Calculated properties

DFT (r2SCAN) predicts that tetragonal SnC₉Si₂ [P-4m2, No. 115] (uniaxial strain ε = +2.4% along [110]) has a lattice constant a of 2.877 Å, a lattice parameter c of 12.74 Å, a theoretical density of 4.458 g/cm³, a mean NN distance of 1.741 Å, a minimum distance from C to its nearest neighbors of 1.649 Å and a longest center-to-vertex distance in the C coordination polyhedron of 1.841 Å.
vdW-DF2 predicts that Y2Pt3PdAl2 [P3m1] (-1% uniaxial strain along [0001]) has an electronic density of states near the Fermi level (within about 0.2 eV) of 0.518 states/eV per atom, an E_strain of 0.568 meV per atom and an applied uniaxial stress (σ > 0 for tension) of -0.890 GPa.
r²SCAN+D3(BJ) gives trigonal Sn₃S₂Te₄ [P3m1, No. 156] an electronic density of states near the Fermi level (within about 0.2 eV) of 0.211 states/eV per atom.
hybrid DFT (HSE06) gives trigonal Cr₂BiTe₆ [P-31m, No. 162] (ferromagnetically ordered) a theoretical electronic band gap of 0.00 eV.
MACE-MPA-0+D3(BJ) (machine-learned potential) gives C15H26O3S [P1] (at 1 GPa) a cell volume per atom of 8.7 Å^3/atom. Measurements on C15H26O3S (P1) at ambient pressure find a volume of 8.56 Å³/atom (293 K, diffraction).
r²SCAN-L gives Pt2Al3 [P63/mmc] a cell volume per atom of 17.1 Å^3/atom.
MACE-MPA-0 (machine-learned potential) gives BeO [Fm-3m] a cell volume per atom of 6.1 Å^3/atom. In experiments on BeO (P63mc), the volume is 6.90 Å³/atom (diffraction).
AM05 gives V2Al [Cmcm] a cell volume per atom of 13.7 Å^3/atom.
PET-MAD-S 1.6 (machine-learned potential) predicts that tetragonal Nb₄O₅ [P4₂/nmc, No. 137] (+2.4% (100) biaxial strain, out-of-plane dimension fixed) has an E_strain of 21.67 meV per atom and an average in-plane stress (σxx + σyy)/2 (tensile > 0) of 11.67 GPa.
DFT (LDA) gives orthorhombic V₂WMoS₈ [Imm2, No. 44] a net spin moment of 0.00 μB/atom.
HSE06+D3 predicts that monoclinic C₁₄H₁₀ [P2₁, No. 4] has a lattice constant a of 8.532 Å, a cell length b of 5.928 Å, a lattice parameter c of 9.301 Å, a theoretical density of 1.269 g/cm³, a mean NN distance of 1.137 Å and a cell angle beta (conventional cell) of 97.54 °. In experiments on it, a = 8.472, b = 6.166, c = 9.467 Å (on the paper's own axes).
DFT (r2SCAN) gives orthorhombic Mo₂WCo₅Ni₄ [Pmm2, No. 25] (pressure: 2 GPa) a theoretical electronic band gap of 0.00 eV.